DFT results

Crystal; Space group; Theory; Remark; Result; observed
W3Si5Ge; C2; PET-OMAD-S (machine-learned potential); -; "G_VRH 131.3 GPa; E_Hill 326.2 GPa; maximum phonon frequency at Γ (simulation cell) 405.8 1/cm; mixing enthalpy with respect to P6222 WSi2 and P6222 WGe2 13.30 meV/atom; νH 0.242; longitudinal sound velocity vl (polycrystalline) 6.099 km/s"; -
Sc2SnN; R-3m; SevenNet-l3i5 (machine-learned potential); -; "G_VRH 50.94 GPa; E_Hill 131.9 GPa; second-order elastic constant C11 185.7 GPa; second-order elastic constant C12 85.49 GPa; second-order elastic constant C13 65.80 GPa; second-order elastic constant C33 165.6 GPa"; -
InAlGaBP4; Pm; DFT-HSE06; -; "G_VRH 55.05 GPa; E_Hill 135.3 GPa; mixing enthalpy with respect to Amm2 InAl2BP4 and Amm2 InGa2BP4 0.132 meV/atom; νH 0.229; calculated Vickers hardness (empirical relation) 8.313 GPa; longitudinal sound velocity vl (polycrystalline) 6.479 km/s"; -
Y4Pt4GaSn; P4/m; PET-OMAD-S (machine-learned potential); -; "G_VRH 32.84 GPa; E_Hill 89.14 GPa; maximum phonon frequency at Γ (simulation cell) 200.2 1/cm; νH 0.357; longitudinal sound velocity vl (polycrystalline) 3.750 km/s; S-wave velocity of the polycrystalline material 1.768 km/s"; -
SrRuPb2O6; P21/c; SevenNet-l3i5 (machine-learned potential); -; "G_VRH 29.35 GPa; E_Hill 77.73 GPa; νH 0.324; longitudinal sound velocity vl (polycrystalline) 3.870 km/s; S-wave velocity of the polycrystalline material 1.974 km/s; θD from the mean sound velocity 264.6 K"; -
SrCaZnN2; I4mm; HISS; -; "G_VRH 42.60 GPa; E_Hill 108.9 GPa; second-order elastic constant C11 146.2 GPa; second-order elastic constant C12 29.72 GPa; second-order elastic constant C13 47.44 GPa; second-order elastic constant C33 215.0 GPa"; -
Mg2Sc2Ag3Zn; P-4m2; PET-MAD-S 1.6 (machine-learned potential); -; "G_VRH 27.19 GPa; E_Hill 71.78 GPa; second-order elastic constant C11 114.9 GPa; second-order elastic constant C12 25.70 GPa; second-order elastic constant C13 58.17 GPa; second-order elastic constant C33 84.76 GPa"; -
CsRbCd2As2; P4mm; MACE-MPA-0 (machine-learned potential); -; "G_VRH 10.26 GPa; E_Hill 25.67 GPa; second-order elastic constant C11 46.59 GPa; second-order elastic constant C12 13.16 GPa; second-order elastic constant C13 10.04 GPa; second-order elastic constant C33 16.29 GPa"; -
YTaO4; I41/amd; MACE-MPA-0 (machine-learned potential); -; "G_VRH 32.69 GPa; E_Hill 90.49 GPa; second-order elastic constant C11 224.9 GPa; second-order elastic constant C12 76.35 GPa; second-order elastic constant C13 82.32 GPa; second-order elastic constant C33 241.7 GPa"; YTaO4 (P2/c): Young's modulus = 182 GPa (film, nanoindentation)
Ta3AgAu; I4mm; EAM (force field); doubtful: it relaxed to a cell whose proportions differ from the given one's by over 8%; "G_VRH 45.00 GPa; E_Hill 122.5 GPa; mixing enthalpy with respect to I4/mmm Ta3Ag2 and I4/mmm Ta3Au2 -5.909 meV/atom; νH 0.361; longitudinal sound velocity vl (polycrystalline) 3.664 km/s; S-wave velocity of the polycrystalline material 1.708 km/s"; -
GaAlPSb; P2/m; PET-OMat-S+D3(BJ) (machine-learned potential); -; "G_VRH 23.02 GPa; E_Hill 60.52 GPa; νH 0.315; calculated Vickers hardness (empirical relation) 3.475 GPa; longitudinal sound velocity vl (polycrystalline) 4.517 km/s; S-wave velocity of the polycrystalline material 2.349 km/s"; -
SnGe3STe3; Pm; SevenNet-l3i5 (machine-learned potential); -; "G_VRH 11.67 GPa; E_Hill 30.82 GPa; νH 0.320; longitudinal sound velocity vl (polycrystalline) 2.838 km/s; S-wave velocity of the polycrystalline material 1.461 km/s; θD from the mean sound velocity 159.4 K"; -
MoPt4; I4/m; PET-OMat-S (machine-learned potential); -; "G_VRH 100.2 GPa; E_Hill 266.2 GPa; second-order elastic constant C11 366.6 GPa; second-order elastic constant C12 188.4 GPa; second-order elastic constant C13 214.1 GPa; second-order elastic constant C33 354.6 GPa"; -
ZrTa7C4; P3m1; PET-MAD-S 1.6 (machine-learned potential); -; "G_VRH 118.2 GPa; E_Hill 303.2 GPa; maximum phonon frequency at Γ (simulation cell) 686.6 1/cm; mixing enthalpy with respect to P-3m1 Zr2C and P-3m1 Ta2C 16.57 meV/atom; νH 0.283; longitudinal sound velocity vl (polycrystalline) 5.325 km/s"; -
Ba2AuAs; Immm; PET-OMat-S+D3(BJ) (machine-learned potential); -; "G_VRH 20.88 GPa; E_Hill 52.88 GPa; νH 0.267; longitudinal sound velocity vl (polycrystalline) 3.004 km/s; S-wave velocity of the polycrystalline material 1.695 km/s; θD from the mean sound velocity 178.2 K"; -
RbNaTlBi; R3m; MACE-MPA-0 (machine-learned potential); -; "G_VRH 6.06 GPa; E_Hill 15.13 GPa; second-order elastic constant C11 24.53 GPa; second-order elastic constant C12 9.32 GPa; second-order elastic constant C13 3.47 GPa; second-order elastic constant C33 14.10 GPa"; -
BaAgBiS3; P21/m; DFT-PBEsol; -; "G_VRH 24.82 GPa; E_Hill 63.48 GPa; νH 0.279; longitudinal sound velocity vl (polycrystalline) 3.673 km/s; S-wave velocity of the polycrystalline material 2.033 km/s"; -
Zn3CoTe4O12; P-1; DFT-PBEsol; -; "G_VRH 50.43 GPa; E_Hill 130.9 GPa; maximum phonon frequency at Γ (simulation cell) 656.9 1/cm; largest single-site spin moment (m_max) 2.481 μB; mixing enthalpy with respect to Pnma CoTeO3 and Pnma ZnTeO3 1.576 meV/atom; νH 0.298"; -
La2Pd4As3Te; P-4m2; PET-OMAD-S (machine-learned potential); doubtful: it relaxed to a cell whose proportions differ from the given one's by over 8%; "G_VRH 22.67 GPa; E_Hill 63.56 GPa; second-order elastic constant C11 123.9 GPa; second-order elastic constant C12 105.5 GPa; second-order elastic constant C13 90.39 GPa; second-order elastic constant C33 148.8 GPa"; -
MgS2C2O6F6; R-3; rVV10; -; "G_VRH 12.22 GPa; E_Hill 29.12 GPa; second-order elastic constant C11 36.45 GPa; second-order elastic constant C12 -0.47 GPa; second-order elastic constant C13 8.42 GPa"; -
Zn6Se4TeS; C222; DFT-r2SCAN; -; "G_VRH 30.67 GPa; E_Hill 79.49 GPa; maximum phonon frequency at Γ (simulation cell) 293.4 1/cm; mixing enthalpy with respect to I-4m2 Zn3Se2Te and I-4m2 Zn3Se2S 4.096 meV/atom; νH 0.296; longitudinal sound velocity vl (polycrystalline) 4.489 km/s"; -
Cu2HfSSe2; C2/m; PET-MAD-S 1.6+D3(BJ) (machine-learned potential); -; "G_VRH 27.68 GPa; E_Hill 71.98 GPa; νH 0.300; longitudinal sound velocity vl (polycrystalline) 3.730 km/s; S-wave velocity of the polycrystalline material 1.993 km/s; θD from the mean sound velocity 245.5 K"; -
ScZr2Bi; Cmcm; PET-OMAD-S (machine-learned potential); -; "G_VRH 30.26 GPa; E_Hill 80.22 GPa; νH 0.326; longitudinal sound velocity vl (polycrystalline) 3.891 km/s; S-wave velocity of the polycrystalline material 1.979 km/s; θD from the mean sound velocity 230.7 K"; -
Fe6NiPtB8; C2; PET-OMat-S (machine-learned potential); -; "G_VRH 119.2 GPa; E_Hill 308.1 GPa; maximum phonon frequency at Γ (simulation cell) 732.8 1/cm; mixing enthalpy with respect to Imm2 Fe3NiB4 and Imm2 Fe3PtB4 5.660 meV/atom; νH 0.292; longitudinal sound velocity vl (polycrystalline) 6.965 km/s"; -